DFT results

Crystal & Space group & System & measured & Method & V/N [A^3/atom] \\
\hline
monoclinic NbMoPt$_{4}$Si$_{6}$ & Pm, No. 6 & [010] axis strained uniaxially by -1% & - & MACE-MPA-0 (machine-learned potential) & 15.0 \\
cubic PdAuAgIn & F$\bar{4}$3m, No. 216 & under biaxial strain of -0.75% in the (111) plane & - & LDA & 16.4 \\
orthorhombic SnMoO$_{5}$ & Amm2, No. 38 & pressurized to 5 GPa & - & r2SCAN+D3(BJ) & 13.5 \\
orthorhombic silicon(IV) oxide (SiO$_{2}$) & Ima2, No. 46 & under biaxial strain of +1.5% in the (001) plane & unstrained SiO2 (P3121): volume = 12.58 Å³/atom (diffraction) & PBEsol & 18.7 \\